RbVP2O7 (P21/c): calculated and measured properties

Volume
- calculated, r2SCAN+U: 13.71 Å³/atom
- lab: 13.61 Å³/atom (diffraction)